VLaO4 (#14) was studied in revTPSS, where its heat of formation equals -3.00 eV atom⁻¹.
Within revPBE+D3, yttrium gallium garnet (Ga5Y3O12) is found to have a heat of formation of -2.54 eV atom⁻¹.
Within PET-MAD (a learned potential that was trained on r2SCAN), at its own relaxed structure and not DFT's, B2 ScRu (Pm-3m) is found to have a heat of formation of -0.57 eV atom⁻¹. In experiments on ScRu (Pm-3m), the formation enthalpy is -89 kJ/mol (powder, direct synthesis calorimetry).
spinel Cr2CdS4 was studied in GGA-PBEsol, where its heat of formation equals -0.70 eV atom⁻¹.